First-principles data

DFT-LDA predicts that MgPtPdSi [F-43m] has a formation energy per atom of -0.66 eV/atom.
GGA-PBEsol predicts that MgVO3 [Cmcm] has a formation energy per atom of -2.57 eV/atom.
r²SCAN gives TaNbCN [P-3m1] a formation energy per atom of -0.70 eV/atom.
r2SCAN+SOC gives Rb2KTlBr4 [P2/m] a formation energy per atom of -1.80 eV/atom.
r2SCAN-L predicts that Cd4Zn4S7Se [P3m1] (remark: doubtful: it includes the strain energy of another functional's geometry) has a formation energy per atom of -0.81 eV/atom.
GGA-PBEsol predicts that Ga4In2N4SbP [Cm] has a formation energy per atom of -0.13 eV/atom.
mBEEF predicts that TaVWRu [P4mm] has a formation energy per atom of -0.29 eV/atom.
PET-OMat-S (machine-learned potential) predicts that LuSc4 [I4/mmm] has a formation energy per atom of 0.06 eV/atom.
r2SCAN+D3(BJ) gives MgHg2Zn2Te5 [R3m] a formation energy per atom of -0.46 eV/atom.
SCAN+rVV10 predicts that Cd2BaP2 [I4/mmm] has a formation energy per atom of -0.64 eV/atom.
Measurements on NbNi3 (Pmmn) find a formation enthalpy of -127.2 kJ/mol, or -0.3296 eV/atom (powder, calorimetry). MACE-MPA-0 (machine-learned potential) gives NbNi3 [P6_3/mmc] a formation energy per atom of -0.28 eV/atom.
HSE gives BaMgPd2In2 [P-3m1] a formation energy per atom of -0.70 eV/atom.